vacancy-ordered double perovskite Rb2SnCl6: theory against experiment

Lattice constant a
- calculated, DFT-r2SCAN: 10.16 Å
- calculated, DFT-PBEsol: 10.09 Å
- calculated, DFT-PBE: 10.44 Å
- measured: 10.02 Å (single crystal, 105 K, single-crystal X-ray diffraction)
- measured: 10.12 Å (K2PtCl6 type (J11))
- measured: 10.137 Å (cubic, 293 K, X-ray diffraction)

Formation energy
- calculated, DFT-PBE: -1.531 eV/atom
- calculated, DFT (LDA): -1.834 eV/atom
- calculated, DFT-PBEsol: -1.563 eV/atom
- calculated, PET-MAD-S 1.6+D3(BJ) (machine-learned potential): -1.836 eV/atom
- calculated, DFT-HSE06: -1.58 eV/atom
- calculated, PBEsol+D3(BJ): -1.7 eV/atom
- calculated, SevenNet-l3i5+D3(BJ) (machine-learned potential): -1.662 eV/atom
- calculated, PBEsol+D3: -1.788 eV/atom
- calculated, MS-B86bl: -1.472 eV/atom
- calculated, PET-OMat-S+D3(BJ) (machine-learned potential): -1.81 eV/atom
- calculated, PBE+D3: -1.677 eV/atom
- calculated, BLYP: -1.625 eV/atom
- calculated, DFT-r2SCAN: -1.757 eV/atom
- calculated, SevenNet-0 (machine-learned potential): -1.577 eV/atom
- measured: -1529 kJ/mol, or -1.761 eV/atom (formation enthalpy, single crystal, 298 K)